Benchmark for delta-AlO(OH) (Pmn21)

Shear modulus. Calculations give 152 GPa with r²SCAN+D4, 130 GPa with PBE, 162 GPa with LDA, 143 GPa with PBE0, 151.3 GPa with PBEsol, 100 GPa with vdW-DF2, 143 GPa with HSE06, 150 GPa with r²SCANh, 147 GPa with r2SCAN, 142 GPa with PBE+D3, 134 GPa with revTPSS, 151.9 GPa with PET-OMAD-S (machine-learned potential), 153 GPa with r²SCAN0 and 152 GPa with r²SCAN+rVV10. In the lab it is 145.2 GPa (single crystal, Brillouin scattering).

Transverse speed of sound. Calculations give 6.531 km/s with r²SCAN+D4+SOC, 6.162 km/s with PBE, 6.541 km/s with PET-OMAD-S (machine-learned potential) and 6.52 km/s with PBEsol. Measurements give 6.41 km/s (single crystal, 295 K, Brillouin scattering).

Longitudinal speed of sound. Calculations give 10.35 km/s with r²SCAN+D4+SOC, 10.28 km/s with PET-OMAD-S (machine-learned potential), 9.734 km/s with PBE and 10.34 km/s with PBEsol. Measurements give 10.04 km/s (single crystal, 295 K, Brillouin scattering).